compound  space group  case  theory  remark  result  experimental value
Ti2Pt2GeSi  R3m  -2% biaxial strain in the (0001) plane  r2SCAN  -  lowest ω_opt(Γ) (< 0 if imaginary) 63.37 cm⁻¹; mean clamped-ion dielectric constant 16.72; directionally averaged long-wavelength refractive index 4.089  -
ZnPtRhMn  F-43m, no. 216  -  HSE06  -  C44 106.4 GPa; largest local spin magnetic moment μ_spin 4.287 μ_B; Poisson's ratio (Voigt–Reuss–Hill average) 0.298; longitudinal sound velocity vl (polycrystalline) 4.792 km s⁻¹; transverse elastic wave velocity in the polycrystal 2.570 km s⁻¹; elastic-constant Debye temperature TD 352.1 K  -
Ni2PdPtSi2  P4mm, no. 99  uniaxial [001] strain of -0.8%  r2SCAN  -  out-of-plane (c-axis) ρλ product 33.49 10⁻¹⁶ Ω m²; energy relative to the unstrained structure 0.671 meV per atom; uniaxial stress (tension positive) -2.168 GPa  -
Nb4CN3  Fmm2, no. 42  -  OFR2  -  density of electronic states g(E) within roughly 0.4 eV on either side of the Fermi level 0.371 states/eV per atom; alloy formation enthalpy from the P-6m2 parent compounds NbN and NbC -28.12 meV per atom  -
Na2GeBr2Cl2  Cmmm, no. 65  uniaxial [010] strain of +1%  PET-OMat-S (machine-learned potential)  -  energy relative to the unstrained structure 0.235 meV per atom; uniaxial stress (tension positive) 0.262 GPa  -
LuSbO4  C2/m  -  PBEsol  without LO-TO splitting  maximum zone-center phonon frequency (no LO-TO splitting) 824 cm⁻¹  -
Sn2S3Se  C2/m  -  r2SCAN+D3(BJ)  -  mean distance between the tin site and the 6 closest atoms 2.604 Å  -
purple plague (AuAl2)  Fm-3m  -1.5% biaxial strain in the (111) plane  PBEsol  -  cell volume per atom 17.8 Å³/atom  unstrained AuAl2 (Fm-3m): volume = 18.00 Å³/atom (diffraction)
AlLaCN2O2  P3m1, no. 156  -  RPA@r2SCAN  -  E_form -1.59 eV atom⁻¹  -
Al4PBiSb2  P-4m2, no. 115  -  HSE06  -  C13 43.60 GPa; C33 89.97 GPa; C44 42.21 GPa; Poisson's ratio (Voigt–Reuss–Hill average) 0.260; longitudinal sound velocity vl (polycrystalline) 4.854 km s⁻¹; transverse elastic wave velocity in the polycrystal 2.763 km s⁻¹  -
ordered Ga0.5Al0.5BN2  Amm2, no. 38  -  PBEsol  -  compression modulus 266 GPa  -
PtRuTiHfSb2  Cc, no. 9  -  PBEsol  -  lowest ω_opt(Γ) (< 0 if imaginary) 93.45 cm⁻¹  -
MgHgS2  I-42d  -  HSE06  -  electron effective mass 0.21 m_0  -
CoAl5Ta2  Cmmm, no. 65  -  PET-OMat-S (machine-learned potential)  not the ground state  transverse elastic wave velocity in the polycrystal 3.057 km s⁻¹; elastic-constant Debye temperature TD 406.7 K  -
cubic TiCaO3  Pm-3m, no. 221  -  AFQMC  -  cell volume per atom 11.4 Å³/atom  TiCaO3 (Pnma): volume = 11.18 Å³/atom (diffraction)
AgBGeO4  I-4, no. 82  -  PBEsol  -  isotropic shear modulus μ (Hill approximation) 39.19 GPa; VRH Young's modulus 104.2 GPa; C11 161.0 GPa; C12 79.04 GPa; C13 82.29 GPa  -